SrMg2Bi2 in I4/mmm, no. 139 by SCAN => theoretical band gap 0.00 eV
CrSe2 in Pa-3, no. 205, on the lattice of CrS2 by DFT-PBEsol => net moment 0.68 μB/atom
half-Heusler NbIrSn by mBJ => mean electron mass 0.24 m_e
Sc6Zn2CO in Fm-3m, no. 225 by HSEsol => volume 16.9 Å³/atom
LaCuO2 in C2/m, no. 12 by DFT-HSE06 => theoretical band gap 3.91 eV
NaSnCl3 in Cmc21 by DFT (LDA) => theoretical smallest direct gap 2.513 eV
TaRh2Al in P4/mmm by DFT-PBEsol => density of states within about 0.2 eV of the Fermi level 0.504 states/eV per atom, mean Fermi velocity 5.901 10⁵ m/s, shear modulus (Hill average) 117.7 GPa, Young's modulus (Hill average) 302.9 GPa, elastic constant C11 412.3 GPa, elastic constant C12 127.7 GPa
CsRb3Na4Se2Te2 in I4mm by DFT-r2SCAN => mean electronic relative permittivity 3.751, long-wavelength refractive index (mean over directions) 1.937, birefringence (extraordinary less ordinary index) -0.007
La2P in Pnnm, no. 58 by BLYP => volume 35.1 Å³/atom
La3YAl4S12 in Pm, no. 6 by DFT-PBEsol => static permittivity 21.2
BaSrAuSb in F-43m, no. 216 by DFT-PBEsol => hole mass (harmonic mean over directions) 0.237 m_e, shear modulus (Hill average) 20.31 GPa, Young's modulus (Hill average) 52.08 GPa, elastic constant C11 75.35 GPa, elastic constant C12 22.10 GPa
CdZn3Te4 in Amm2, no. 38 by DD-RSH-CAM => theoretical band gap 2.14 eV
Cs2Na2Mg4SbAs3 in I4mm, no. 107 by DFT-PBEsol => hole mass (harmonic mean over directions) 0.525 m_e, shear modulus (Hill average) 10.39 GPa, Young's modulus (Hill average) 26.57 GPa, highest zone-centre vibration of the computed cell 327.6 cm⁻¹, energy of mixing from CsNaMg2Sb2 and CsNaMg2As2 in the P4mm structure -4.590 meV/atom, Poisson's ratio (Hill average) 0.278
Al6PAs5 in P-4m2, no. 115, at 2 GPa by evGW0@r²SCAN => theoretical band gap 1.98 eV
TaSe2 in P6_3/mmc, no. 194 by DFT-r2SCAN => theoretical band gap 0.00 eV; vs observed: band gap 0 eV (2H, a metal, no gap)
FeB-type MnB in Pnma, -2% biaxial strain in the (100) plane by DFT-r2SCAN => volume 8.1 Å³/atom; vs observed: unstrained MnB (Pnma): volume 8.59 Å³/atom (300 K, diffraction)